DFT results

TaNi4Ga (C2/m), (100) surface, 6.4 Å film by HSE06 => theoretical VBM–CBM gap 0.0 eV
Cs2MgI4 (I4/mmm), (100) surface, 8.7 Å film by HSE06 => theoretical VBM–CBM gap 3.4 eV
SiP (R-3m) by HSE06+D3 => theoretical VBM–CBM gap 1.3 eV; vs experiment: SiP (Cmc21): band gap 1.71 eV
ordered Bi₂Se₀.₅Te₂.₅ (P2/m) by HSE06+D3 => theoretical VBM–CBM gap 0.7 eV
Ag8Ga (I4/mmm), (100) surface, 8.5 Å film by HSE06 => theoretical VBM–CBM gap 0.0 eV
Sc3Ga4AlAs8 (Pm) by GW (G0W0 from r²SCAN) => theoretical VBM–CBM gap 1.5 eV
RuWO5 (Pmma), (100) surface, 7.7 Å film by HSE06 => theoretical VBM–CBM gap 0.0 eV
Sc4 Zn1 (I4/mmm), (1 0 1) surface plane, slab thickness = 6.4 Å by HSE06 => theoretical VBM–CBM gap 0.0 eV
IrCo2Al4 (Cmmm) by WC => theoretical VBM–CBM gap 0.0 eV
La6Sn3O2 (I4/mmm), (101) surface, 4.8 Å film by HSE06 => theoretical VBM–CBM gap 0.0 eV
Cd1 Mg1 Se3 Zn1 (Imm2), (0 1 0) surface plane, slab thickness = 6.2 Å by HSE06 => theoretical VBM–CBM gap 2.7 eV
C2 P2 Ti1 V3 (P3m1) by HSE06 => theoretical VBM–CBM gap 0.0 eV
GeCr2VSe6 (R3) by HSE06 => theoretical VBM–CBM gap 0.0 eV
Mo1 Se6 Sn1 W1 (Cm) by HSE06+D3(BJ) => theoretical VBM–CBM gap 0.5 eV
Au5 Ta1, (101̄0)-oriented slab, ~13 Å slab cut parallel to {11-20} of the hexagonal parent structure, with Pd occupying the outermost Au sites by HSE06 => theoretical VBM–CBM gap 0.0 eV
Ta4W3Mo4 (C2/m) by HSE06 => theoretical VBM–CBM gap 0.0 eV